Computed values

Fe2Co3PtNi2 (space group Pmmm) by r2SCAN => mean atomic volume 11.6 Å³/atom
RbBi2 (space group Fd-3m), on the lattice of CsBi2 by PBE => computed electronic band gap 0.00 eV; vs measured: unstrained RbBi2 (Fd-3m): band gap 0 eV (a metal, no gap)
WMoSe4, sheet, +2.4% uniaxial strain in its plane, at right angles to a shortest lattice vector by PBEsol => computed electronic band gap 1.48 eV
monoclinic TaNbP2 (space group C2) by PET-OMAD-S (machine-learned potential) => K_0 189 GPa